Calculated properties

Task: estimate the GGA-PBEsol result for GeO2 [P6222] (on the lattice of TiO2) (remark: without LO-TO splitting).
Answer: highest optical phonon frequency at Γ 827 cm⁻¹
In the lab, unstrained GeO2 (rutile, P42/mnm) shows a highest zone-centre phonon of 870 cm⁻¹ (single crystal, B2g, Raman).

Task: estimate the LDA result for MoSeTe [P6̄m2] (+1% equibiaxial strain in (0001)) (remark: without LO-TO splitting).
Answer: highest optical phonon frequency at Γ 332 cm⁻¹

Q: What does rVV10 give for 2H-WS2 [P63/mmc] (+3% biaxial strain in the (0001) plane, other dimensions held) (remark: without LO-TO splitting)?
A: The highest optical phonon frequency at Γ is 401 cm⁻¹.
Measurements on WS2 (P63/mmc) find a highest zone-centre phonon of 438 cm⁻¹ (at 300 K, by infrared reflectance, on a pressed pellet).

Task: estimate the PET-MAD-S 1.6 (machine-learned potential) result for WSiC₂ [P3m1] (remark: without LO-TO splitting).
Answer: highest optical phonon frequency at Γ 832 cm⁻¹

Task: estimate the PET-OMAD-S (machine-learned potential) result for In₅Ga₂NAs₆ [R3m] (remark: without LO-TO splitting).
Answer: highest optical phonon frequency at Γ 493 cm⁻¹

Q: What does GGA-PBEsol give for a two-dimensional (2D) nanosheet of molybdenum ditelluride (remark: without LO-TO splitting)?
A: The highest optical phonon frequency at Γ is 294 cm⁻¹.

Task: estimate the GGA-PBEsol result for zinc-blende copper(I) chloride (under uniaxial strain of +2% in the [001] direction, other dimensions fixed) (remark: without LO-TO splitting).
Answer: highest optical phonon frequency at Γ 161 cm⁻¹
When unstrained CuCl (F-43m) is measured, the highest zone-centre phonon is 173 cm⁻¹ (single crystal, 80 K, Raman).

Task: estimate the GGA-PBE result for scandium niobate [Cmmm] (keeping the GaNbO₄ lattice) (remark: without LO-TO splitting).
Answer: highest optical phonon frequency at Γ 849 cm⁻¹